r2SCAN+U gives FeTiO3 (iron(II) titanate) (Cc, no. 9) a G-modulus of 72.7 GPa, a Young's modulus E of 192 GPa, a transverse contraction ratio of 0.32, a theoretical density of 4.79 g/cm^3, a bulk modulus of elasticity of 177 GPa and a universal anisotropy index A^U of 0.30. Experiment gives FeTiO3 (ilmenite, R-3) a density of 4.7 g/cm³. Experiment gives FeTiO3 (R-3) a bulk modulus of 177 GPa (high-pressure X-ray diffraction).